Computed values

DFT (PBEsol) run on TiGaSb (space group Fdd2), (100) surface, 3.9 Å film finished: E_surf = 1.24 J m⁻²
DFT (PBE) run on CdZn4S4Se (space group Imm2), neutral Zn vacancy (site 2 of 4), 30-atom cell finished: computed largest gap near E_F = 1.500 eV, computed HOMO-LUMO gap = 0.000 eV
PBE+D3 run on alpha-quartz germanium dioxide (space group P3221), (0001) surface plane, film thickness 5.7 Å finished: computed band gap = 2.20 eV [measured: bulk GeO2 (hexagonal, quartz type, P3121): band gap = 6.6 eV]
DFT (PBEsol) run on alpha2-Ti3Ga, point defect W_Ti, site fraction 1/18 finished: substitution energy E_sub = 0.47 eV
PW91 run on ordered MgSn0.5Si0.5N2 (space group I-4), (100) surface plane, film thickness 4.7 Å finished: EA = 3.55 eV
PET-MAD-S 1.6 (machine-learned potential) run on ilmenite-type zinc metagermanate (space group R-3) finished: volume per atom = 9.9 Å3/atom
rSCAN run on lithium fluoride, (001) surface plane, film thickness 4.0 Å finished: EA = 0.51 eV [measured: LiF (Fm-3m): electron affinity = 1 eV (nanostructure, 15 nm nanocrystalline film on Si(001), not epitaxial, (e)]
PBE+D3(BJ) run on WMoSe3Te (space group P3m1), neutral Se vacancy (site 2 of 3), 24-atom cell finished: mean radial displacement of the defect's first coordination shell (positive outward) = -0.078 Å, largest displacement of a host atom = 0.096 Å
HSE06+D3(BJ) run on ordered Mg0.5CdZn0.5SO (space group Amm2), point defect Va_Cd^{×}, supercell size: 32 atoms finished: computed largest gap near E_F = 1.996 eV, computed HOMO-LUMO gap = 0.000 eV, total magnetic moment per cell = 2 μ_B, highest spin magnetic moment among all atomic sites = 0.382 μ_B
SCAN run on MgSnGe2O4, sheet (remark: doubtful) finished: ionization potential = 5.49 eV
r2SCAN meta-GGA run on Si5C7 (space group Cm) finished: average bond length from Si to its 3 closest atoms = 2.008 Å
r²SCAN+D3(BJ) run on Be3CdS2Te2 (space group R3m), point defect Cd_Te^{×} (site 1 of 2), 32-atom host supercell, chemical potentials taken from the elemental phases (remark: doubtful: it includes the strain energy of another functional's geometry) finished: formation energy E_f = 4.51 eV
PET-OMat-S (machine-learned potential) run on SnPtSe4 (space group C2/m), two-dimensional (2D) nanosheet, 1L (remark: doubtful: it includes the strain energy of another functional's geometry) finished: E_form = -0.39 eV/atom
DFT (PBEsol) run on Si5C (space group I-4m2), (100) surface plane, 3.6 Å thick hydrogen-passivated film finished: surface energy referenced to the bulk and molecular H2 = -0.137 J m⁻²
DFT (PBEsol) run on ordered InP0.5As0.5 (space group P3m1), (11-20) surface plane, film thickness 8.4 Å finished: ⟨d_NN⟩ = 2.543 Å, geometric slab thickness excluding atomic radii = 7.010 Å, shortest interatomic distance = 2.496 Å
SevenNet-l3i5 (machine-learned potential) run on PbTi3 (space group P63/mmc), (0001) surface plane, film thickness 9.4 Å finished: E_surf = 0.90 J m⁻²
rev-vdW-DF2 run on ZrTaSnSe6 (space group P3m1), point defect Sn_Zr^{×}, 36-atom host supercell, chemical potentials taken from the elemental phases finished: formation energy E_f = 3.69 eV
r2SCAN meta-GGA run on cobalt triantimonide (space group Im-3) finished: lattice parameter a = 9.052 Å [measured: a = 9.039 Å (skutterudite, 298 K)]
PET-OMat-S (machine-learned potential) run on GaAl2N2As (space group I-4m2) finished: volume per atom = 14.5 Å3/atom
DFT (PBE) run on Cu2Sb-type MnAlGe (space group P4/nmm), (001) surface, 17.5 Å film finished: magnetic moment per atom = 0.68 μB/atom
DFT-LDA run on MoIrCuAl6 (space group I4mm), (100) surface, 4.0 Å film finished: E_surf = 1.56 J m⁻²
PET-MAD-S 1.6 (machine-learned potential) run on Hf4AgCu (space group C2/m) finished: bulk modulus B = 111 GPa
HSE06@PBE run on calcite-type InBO3 (space group R-3c), N substituting for O, 16.7% N finished: computed largest gap near E_F = 2.429 eV, computed HOMO-LUMO gap = 2.429 eV, total magnetic moment per cell = 1 μ_B, highest spin magnetic moment among all atomic sites = 0.295 μ_B [measured: undoped InBO3 (R-3c): band gap = 5.4 eV (powder)]
r2SCAN meta-GGA run on ordered Sc0.8In0.2N (space group I4/mmm), (110) surface plane, film thickness 4.5 Å finished: E_surf = 1.23 J m⁻²
r²SCAN+rVV10 run on InAlNSb (space group P3m1) finished: near-Fermi-level density of states (DOS, window half-width ≈ 0.4 eV) = 0.198 states/eV per atom
PET-OMAD-S (machine-learned potential) run on Ge3Si (space group Pmn21), B substituting for Si, 1 in 8 finished: substitution energy E_sub = 0.57 eV
SevenNet-l3i5+D3(BJ) (machine-learned potential) run on Mg3CdZn2O6 (space group P1) finished: volume per atom = 12.7 Å3/atom
DFT (PBE) run on cubic perovskite barium stannate finished: computed band gap = 0.83 eV [measured: band gap = 3.1 eV (perovskite)]
DFT (PBE) run on zinc tungstate (space group P2/c), (001) surface plane, film thickness 5.0 Å finished: E_surf = 0.48 J m⁻²
DFT (PBE) run on CoNiCu (space group I4mm), (110) surface, 7.0 Å film finished: near-Fermi-level density of states (DOS, window half-width ≈ 0.2 eV) = 1.062 states/eV per atom, spin polarization near E_F = -65.62 %, highest spin magnetic moment among all atomic sites = 1.882 μ_B
DFT-LDA run on β-silicon nitride, (0001) surface plane, film thickness 4.4 Å finished: E_surf = 3.41 J m⁻² [measured: Si3N4 (phase not stated): mean surface energy = 1.8 J/m² (clean powder)]
PET-OMat-S (machine-learned potential) run on titanium monosilicide (space group Cmmm) finished: E_form = -0.54 eV/atom [measured: TiSi (Pnma): formation enthalpy = -159 kJ/mol]